1. Zn2Mo3O8 (space group P63mc): vdW-DF-cx formation enthalpy -1.91 eV/atom
2. defect chalcopyrite ZnGa2S4 (space group I-4): revTPSS formation enthalpy -0.71 eV/atom
3. Ag2WO4 (space group Pnn2): BEEF-vdW, with its ensemble's spread formation enthalpy -1.29 eV/atom; vs lab value: Ag2WO4 (phase not stated): formation enthalpy = -221.2 kcal/mol, or -1.37 eV/atom (298 K)
4. SrB6 (space group Pm-3m): DFT-HSE06 formation enthalpy -0.48 eV/atom; vs lab value: formation enthalpy = -50.4 kcal/mol (298 K)
5. orthorhombic perovskite SrZrO3 (space group Pnma): BLYP formation enthalpy -3.45 eV/atom; vs lab value: formation enthalpy = -1767.3 kJ/mol (298 K)
6. rock-salt EuSe (space group Fm-3m): optB86b-vdW formation enthalpy -2.11 eV/atom; vs lab value: formation enthalpy = -392.5 kJ/mol
7. Cs2MgSn3Se8 (space group P212121): rev-vdW-DF2 formation enthalpy -0.75 eV/atom
8. beta-RuP4: vdW-DF3-opt2 formation enthalpy -0.48 eV/atom
9. η-TiNi3: vdW-DF2 formation enthalpy -0.48 eV/atom; vs lab value: formation enthalpy = -140.16 kJ/mol (298 K)
10. Heusler Cu2MnIn: DFT-r2SCAN formation enthalpy -0.06 eV/atom
11. AgAlTe2 (space group I-42d): HSEsol formation enthalpy -0.47 eV/atom
12. D024 TiPd3 (space group P63/mmc): revPBE+D3 formation enthalpy -0.69 eV/atom; vs lab value: formation enthalpy = -260 kJ/mol
13. cubic double perovskite Ba2MgWO6: DFT-PBEsol formation enthalpy -2.85 eV/atom
14. Ni3Sn-type LaAl3: optB86b-vdW formation enthalpy -0.46 eV/atom; vs lab value: formation enthalpy = -176 kJ/mol, or -0.456 eV/atom (powder, direct calorimetry)
15. Ni3Sn4 (space group C2/m): DFT-PBEsol formation enthalpy -0.28 eV/atom; vs lab value: formation enthalpy = -177.3 kJ/mol, or -0.2625 eV/atom
16. Na2SO3 (space group P-3): vdW-DF2 formation enthalpy -1.80 eV/atom; vs lab value: formation enthalpy = -1100.8 kJ/mol (298 K)
17. PbHfO3 (space group Pbam): DFT-HSE06 formation enthalpy -2.57 eV/atom
18. K2CuIn3Se6 (space group C2/c): HSEsol formation enthalpy -0.89 eV/atom
19. TbScO3 (space group Pnma): r2SCAN0 formation enthalpy -3.93 eV/atom
20. antifluorite Li2Se: AM05 formation enthalpy -1.23 eV/atom; vs lab value: formation enthalpy = -434.1 kJ/mol (298.15 K)
21. Fe4O5 (space group Cmcm): revTPSS formation enthalpy -1.12 eV/atom
22. ErAu (space group Pm-3m): BEEF-vdW formation enthalpy -0.85 eV/atom
23. CePO4 (space group P21/c): HSEsol formation enthalpy -3.27 eV/atom; vs lab value: formation enthalpy = -1964 kJ/mol (powder, 298 K, oxide melt solution calorimetry)
24. FeSi-type OsSi (space group P213): DFT-PBE formation enthalpy -0.35 eV/atom; vs lab value: formation enthalpy = -0.338 eV/atom (298 K)